Calculated properties

PBE+D3 run on ordered Mg0.25Zn0.75O in P-43m finished: theoretical widest gap near the Fermi level = 1.276 eV, theoretical gap between filled and empty levels = 1.276 eV; vs experimental value: Mg0.25Zn0.75O (alloy, P63mc): band gap = 3.83 eV (film, optical absorption)
DFT (LDA) run on Li2FeNiO4 in I-4m2, neutral Ni-site vacancy, calculated in a cell of 32 atoms finished: density of states within about 0.4 eV of the Fermi level = 0.405 states/eV per atom, spin polarisation near the Fermi level = -37.05 %, net spin moment of the cell = 12.84 μB, largest spin moment on one atom = 2.645 μB